First-principles data

r²SCAN+rVV10//rev-vdW-DF2 predicts that delta-HfN (remark: not checked against measurements) has an E_form of -1.97 eV atom⁻¹. In experiments on it, the formation enthalpy is -369.2 kJ/mol (298.15 K).
r²SCAN+rVV10//rev-vdW-DF2 predicts that Nb3Cl7 (space group Cmce) (remark: not checked against measurements) has an E_form of -1.60 eV atom⁻¹.
optB88-vdW//rev-vdW-DF2 gives D023 ZrAl3 an E_form of -0.50 eV atom⁻¹. When ZrAl3 (I4/mmm) is measured, the formation enthalpy is -0.5348 eV/atom (D023 tetragonal (tI16), 298 K, solution calorimetry in liquid Al).
r²SCAN+rVV10//rev-vdW-DF2 gives C40 VSi2 (space group P6222) an E_form of -0.49 eV atom⁻¹. When it is measured, the formation enthalpy is -122.2 kJ/mol, or -0.4222 eV/atom (hexagonal, 298 K).
optB88-vdW//rev-vdW-DF2 gives Sc3P2 (space group Pnma) (remark: not checked against measurements) an E_form (from solid Sc and black phosphorus) of -1.37 eV atom⁻¹.
r²SCAN+rVV10//rev-vdW-DF2 predicts that VF5 (space group Pnma) (remark: not checked against measurements; has imaginary modes) has an E_form of -2.95 eV atom⁻¹. When it is measured, the formation enthalpy is -1481 kJ/mol (orthorhombic).
r²SCAN+rVV10//rev-vdW-DF2 predicts that Pt3O4 (space group Pm-3n) (remark: not checked against measurements; open d shells are described poorly without a U) has an E_form of -0.58 eV atom⁻¹. Measurements on Pt3O4 (phase not stated) find a formation enthalpy of -39 kcal/mol, or -0.242 eV/atom (298 K).
rev-vdW-DF2 gives tetragonal Mo2B (space group I4/mcm) (remark: not checked against measurements) an E_form of -0.32 eV atom⁻¹. As measured, Mo2B (I4/mcm) has a formation enthalpy of -106.8 kJ/mol, or -0.369 eV/atom (tetragonal).